DFT results

We ran GGA-PBE on Rb2ZrWCl6 (space group P-3m1, trigonal) and found that its mass per unit volume is 3.980 g/cc, its mean distance to the closest neighbouring atom is 2.741 Å, its cell length a is 7.725 Å, its unit-cell parameter c is 5.318 Å and its average of the 12 shortest interatomic distances from the Rb site is 3.666 Å. We ran PET-MAD-S 1.6 (machine-learned potential) on ordered Ge0.75Si0.25 (space group R-3m, rhombohedral) (+0.5% biaxial strain in the (0001) plane) and found that its atomic volume is 22.3 Å³/atom. We ran rev-vdW-DF2 on TaWSe4 (space group P-6m2, hexagonal) and found that its atomic volume is 21.3 Å³/atom. We ran PET-OMat-S+D3(BJ) (machine-learned potential) on wurtzite BP (-1% biaxial strain in the (0001) plane) and found that its atomic volume is 11.2 Å³/atom. As measured, unstrained BP (F-43m) has a volume of 11.77 Å³/atom (diffraction). We ran GGA-PBEsol on InGa3N2Sb2 (space group Cm) and found that its formation enthalpy is -0.03 eV per atom. When SnZrO3 (space group Pm-3m, cubic) is calculated with GGA-PBEsol, the formation enthalpy is -2.42 eV per atom. When ordered In0.75Ga0.25N (space group P3m1, trigonal) (on the lattice of In3ScN4) is calculated with SevenNet-0 (machine-learned potential), the lowest Γ-point phonon frequency excluding acoustic modes (imaginary reported as negative) is 62.08 cm^-1. When Pb5SnSe6 (space group P2/m, monoclinic) (-0.8% biaxial strain in the (010) plane) is calculated with HSE, the calculated electronic band gap is 0.36 eV. We ran GGA-PBEsol on AlB3N4 (space group Pm, monoclinic) and found that its shortest Al nearest-neighbour distance is 1.822 Å and its largest Al–ligand distance in the first coordination shell is 1.948 Å. We ran r²SCAN on Na3TlF6 (space group Fm-3m, cubic) and found that its mass per unit volume is 4.084 g/cc, its mean distance to the closest neighbouring atom is 2.320 Å, its cell length a is 8.573 Å and its average of the 6 shortest interatomic distances from the Tl site is 2.142 Å. We ran PET-OMat-S (machine-learned potential) on ZnAl4 (space group R-3m, rhombohedral) and found that its lowest Γ-point phonon frequency excluding acoustic modes (imaginary reported as negative) is 68.45 cm^-1. When a two-dimensional structure of MoTe2 (+1.5% uniaxial strain in its plane, at right angles to a shortest lattice vector) is calculated with GGA-PBEsol, the WF is 4.55 eV. We ran LAK on α-Ga2O3 (space group R-3c) and found that its calculated electronic band gap is 3.81 eV. Measurements on it find a band gap of 5.1 eV (α, corundum). We ran GGA-PBEsol on Co9PtNi2 (space group P4/mmm, tetragonal) (+4.5% biaxial strain in the (001) plane, other dimensions held) and found that its magnetic moment per atom is 1.41 μ_B/atom. When B5N4P (space group R3m) (-3% biaxial strain in the (0001) plane) is calculated with PET-MAD-S 1.6 (machine-learned potential), the atomic volume is 6.5 Å³/atom. When C15 YRh2 (-2.25% biaxial strain in the (001) plane) is calculated with CHGNet 0.3.0 (machine-learned potential), the atomic volume is 17.9 Å³/atom. Experimentally, unstrained YRh2 (Fd-3m) has a volume of 17.49 Å³/atom (diffraction). When L12 Ni3Fe (space group Pm-3m) (+1.2% biaxial strain in the (001) plane) is calculated with GGA-PBE, the mean density of states in a window of roughly ±0.2 eV centred on E_F is 0.736 states/eV per atom, the avg. Fermi velocity v_F is 3.274 10⁵ m/s, the spin polarization near the Fermi level is -59.75 % and the maximum local spin moment is 2.874 Bohr magnetons. When unstrained Ni3Fe (Pm-3m) is measured, the ordered moment is 2.97 μB (for Fe, neutron diffraction). When Cu2TaCo3 (space group Cm, monoclinic) is calculated with GGA-PBEsol, the formation enthalpy is 0.08 eV per atom. When CdS (space group P63/mmc) is calculated with LDA (remark: without LO-TO splitting), the highest Γ-point phonon frequency is 264 cm^-1. As measured, CdS (F-43m) has a highest zone-centre phonon of 246 cm⁻¹ (film, 4.1 nm, 100 K, in situ resonant Raman). When Fe2Te3O8 (space group C2/c, monoclinic) is calculated with PBE+U, the magnetic moment per atom is 0.00 μ_B/atom. When ordered In0.5Al0.5N (space group P-4m2, tetragonal) is calculated with PET-MAD-S 1.6 (machine-learned potential), the bulk modulus B_0 is 174 GPa. When CoCuAl (space group P3m1) is calculated with EAM (force field) (remark: doubtful: it relaxed to a cell whose proportions differ from the given one's by over 8%; without LO-TO splitting), the highest Γ-point phonon frequency is 262 cm^-1. When ZnCr2O4 (space group I41/amd, tetragonal) (+0.75% biaxial strain in the (001) plane) is calculated with GGA-PBEsol, the magnetic moment per atom is 0.00 μ_B/atom. When Au2SiP2 (space group Cmcm, orthorhombic) is calculated with r²SCAN, the mean density of states in a window of roughly ±0.2 eV centred on E_F is 0.310 states/eV per atom. We ran HSE06@PBE on ordered Al2S1.5Se1.5 (space group P2/m, monoclinic) (+1.5% uniaxial strain along [100], other dimensions held) and found that its calculated electronic band gap is 1.23 eV. When MAX-phase Ti2AlN is calculated with LDA, the calculated electronic band gap is 0.00 eV. In the lab, it shows a band gap of 0 eV (MAX phase, a metal, no gap). We ran PET-OMat-S (machine-learned potential) on Cs4GaVAs4 (space group I222, orthorhombic) (-2.4% biaxial strain in the (010) plane) and found that its atomic volume is 36.6 Å³/atom. We ran rSCAN on 2H-BaMnO3 (space group P63/mmc, hexagonal) (remark: not the ground state) and found that its magnetic moment per atom is 0.60 μ_B/atom. When Ge3N4 (space group P31c) is calculated with HSE06@PBE, the calculated electronic band gap is 3.69 eV. When CaPd2Ge2 (space group I4/mmm, tetragonal) (-1.5% biaxial strain in the (001) plane) is calculated with PET-OMAD-S (machine-learned potential), the atomic volume is 18.1 Å³/atom. When W15Co (space group Pm-3m, cubic) is calculated with GGA-PBEsol, the atomic volume is 15.4 Å³/atom. When Co2C (space group Pnnm, orthorhombic) (+2.4% biaxial strain in the (001) plane) is calculated with PET-OMAD-S (machine-learned potential), the energy relative to the unstrained structure is 12.94 meV/atom and the average in-plane stress (tensile positive) is 9.152 GPa.